1. Sr4Ti3O10 (I4/mmm): r2SCAN+U+rVV10 cell volume per atom 12.6 A^3/atom
2. LaNi (Cmcm): r2SCAN meta-GGA cell volume per atom 22.8 A^3/atom
3. H2S5 (C2/c): r2SCAN+D4 cell volume per atom 20.7 A^3/atom
4. LaAg2GaGe (P4/nmm): r2SCAN meta-GGA cell volume per atom 21.1 A^3/atom
5. LiPN2 (I-42d): r2SCAN+rVV10 cell volume per atom 9.2 A^3/atom [experiment: volume 9.31 Å³/atom (diffraction)]
6. V5O12 (P21/c): r2SCAN+U cell volume per atom 14.7 A^3/atom
7. CaSiTeO6 (P312): r2SCAN meta-GGA cell volume per atom 11.8 A^3/atom
8. beta-FeSi2: r2SCAN meta-GGA cell volume per atom 12.2 A^3/atom [experiment: volume 12.54 Å³/atom (diffraction)]